DFT results

With LAK, we obtain for HfN [No. 225] (under 9 GPa pressure) an atomic volume of 11.4 Å³ per atom. In the lab, HfN (Fm-3m) at ambient pressure shows a volume of 11.53 Å³/atom (diffraction).

Calculations on SnPb₄Se₅ [No. 139] (+1.2% (001) biaxial strain) with GGA-PBE yield an atomic volume of 30.6 Å³ per atom.

With MACE-MPA-0 (machine-learned potential), we obtain for Ti₃TaSi₄ [No. 47] (+2.4% (100) biaxial strain) an atomic volume of 15.2 Å³ per atom.

With r²SCAN, we obtain for MoTaHfC₃ [No. 164] (under 15 GPa pressure) an atomic volume of 10.8 Å³ per atom.

Calculations on wurtzite InP [No. 186] (+4.5% axial strain in the [0001] direction) with GGA-PBEsol yield an atomic volume of 25.9 Å³ per atom. When unstrained InP (F-43m) is measured, the volume is 25.03 Å³/atom (diffraction).

Calculations on Ti₂NbHfO₈ [No. 47] (-2.4% (001) biaxial strain) with MACE-MPA-0 (machine-learned potential) yield an atomic volume of 11.3 Å³ per atom.

Calculations on rutile HfO2 [P42/mnm] with DFT-LDA yield an atomic volume of 12.2 Å³ per atom. Measurements on HfO2 (P21/c) find a volume of 11.53 Å³/atom (diffraction).

Calculations on FeNiB2 [I-4m2] (-3% biaxial strain in the (110) plane) with MACE-MPA-0 (machine-learned potential) yield an atomic volume of 7.5 Å³ per atom.

With DFT-LDA, we obtain for Na₂S [No. 194] (under 2 GPa pressure) an atomic volume of 18.0 Å³ per atom. As measured, Na2S (Fm-3m) at ambient pressure has a volume of 23.39 Å³/atom (diffraction).

Calculations on Ru₂TaTi [No. 123] (+2% (110) biaxial strain) with GGA-PBEsol yield an atomic volume of 15.1 Å³ per atom.

Calculations on ZrS₂ [No. 225] with GGA-PBEsol yield an atomic volume of 19.8 Å³ per atom.

Calculations on Bi₂Rh [No. 14] (+3% (001) biaxial strain) with SevenNet-0 (machine-learned potential) yield an atomic volume of 25.8 Å³ per atom. Experiment gives unstrained Bi2Rh (P21/c) a volume of 24.14 Å³/atom (diffraction).